Calculated properties

We ran DFT-LDA on Zr₂Te₄SeS (space group Pm) (remark: doubtful: it includes the strain energy of another functional's geometry) and found that its formation energy is -0.9 eV atom⁻¹. When VIr3 (Pm-3m) at ambient pressure is measured, the volume is 13.85 Å³/atom (diffraction). When VIr3 (space group Pm-3m) (at 3 GPa) is calculated with r2SCAN meta-GGA, the average volume per atom is 14 Å^3/atom. When Fe₃CoPd₂ (space group P4/mmm) is calculated with r2SCAN meta-GGA, the computed electronic band gap is 0.0 eV. When K₂Mg₂Si₂O₇ (space group P3̄1m) (at 3 gigapascals) is calculated with SevenNet-0+D3(BJ) (machine-learned potential) (remark: without LO-TO splitting), the top zone-centre optical mode is 921 1/cm. Measurements on HgTe (F-43m) at ambient pressure find a volume of 33.50 Å³/atom (diffraction). When zinc-blende HgTe (at 1 gigapascals) is calculated with WC, the average volume per atom is 34 Å^3/atom. When MgAs₃P (space group Pc) is calculated with HSE06 hybrid DFT, the average volume per atom is 22 Å^3/atom. We ran MS2 on 2H-SiGe (at 6 gigapascals) and found that its average volume per atom is 20 Å^3/atom. When BaCuZn₂Ga (space group Imm2) is calculated with MACE-MPA-0 (machine-learned potential), the average volume per atom is 22 Å^3/atom. When Zr₂SiGeO₈ (space group I4̄m2) (under biaxial strain of +1% in the (110) plane) is calculated with SevenNet-l3i5 (machine-learned potential), the strain energy is 2.066 meV per atom and the average in-plane normal stress (+ tensile, − compressive) is 2.806 GPa. We ran SevenNet-0 (machine-learned potential) on TiV₂Sn (space group Ama2) and found that its formation energy is -0.2 eV atom⁻¹. We ran WC on Sc₂HfIn₃ (space group P4/mmm) and found that its density of electronic states g(E) within roughly 0.2 eV on either side of the Fermi level is 0.953 states/eV per atom. We ran WC on Al₂CO (space group I4̄2d) (remark: doubtful: it includes the strain energy of another functional's geometry) and found that its formation energy is -1.3 eV atom⁻¹. When Ba₂HgBiSb (space group P2₁/m) is calculated with PET-OMAD-S (machine-learned potential), the K_0 is 29 GPa. When Ti₂CuAl₃ (space group R3̄m) is calculated with HSE06 hybrid DFT, the elastic tensor component C13 is 60.72 GPa, the elastic tensor component C33 is 264.8 GPa, the elastic tensor component C44 is 80.90 GPa, the largest on-site spin moment is 0.861 μ_B, the ν_H is 0.213 and the longitudinal acoustic velocity (polycrystalline average) is 7.429 km/s. As measured, unstrained Sc2O3 (Ia-3) has an optical gap of 5.65 eV (polycrystal, Tauc analysis of the UV absorption edge). We ran HISS on B-type Sc2O3 (space group C2/m) (+1.5% uniaxial strain along [001]) and found that its computed electronic band gap is 6.1 eV. We ran HSE06 hybrid DFT on Sr₂IrCuN₂ (space group Pmmm) and found that its Debye temperature from elastic wave velocities is 341.6 K. When CaGe2O5 (space group P-1) (+2% biaxial strain in the (100) plane, other dimensions held) is calculated with rigid-ion Morse (force field), the frequency of the lowest Γ-point optical mode (negative values denote imaginary frequencies) is 85.42 1/cm. We ran HSE06 hybrid DFT on SrCa₂Se₃ (space group P3̄m1) and found that its computed lowest direct bandgap is 3.915 eV and its hole effective mass m_h* harmonically averaged over directions is 0.416 m_0. We ran HSE06 hybrid DFT on LaYInGa (space group P4mm) and found that its density of electronic states g(E) within roughly 0.2 eV on either side of the Fermi level is 0.465 states/eV per atom and its Fermi velocity averaged over the Fermi surface is 4.911 10⁵ m/s. When CaAg₂Se₂ (space group P3̄m1) is calculated with MACE-MPA-0 (machine-learned potential), the elastic tensor component C44 is 20.82 GPa, the ν_H is 0.320, the longitudinal acoustic velocity (polycrystalline average) is 3.632 km/s, the polycrystalline transverse sound velocity is 1.867 km/s and the Debye temperature from elastic wave velocities is 216.8 K. When gamma-Ge₃N₄ (space group Fd3̄m) (ε_[001] = -2%, uniaxial) is calculated with Hartree-Fock, the frequency of the lowest Γ-point optical mode (negative values denote imaginary frequencies) is 157.7 1/cm. We ran GGA-PBEsol on Ba₂SrMn₂O₈ (space group R3̄m) and found that its average volume per atom is 15 Å^3/atom. When La₃Y₃Bi₃Te₂Se (space group Cm) (at 2 gigapascals) is calculated with HSE06 hybrid DFT, the average volume per atom is 31 Å^3/atom. When Na₂InGaH₄ (space group Amm2) is calculated with r2SCAN meta-GGA (remark: without LO-TO splitting), the top zone-centre optical mode is 1671 1/cm.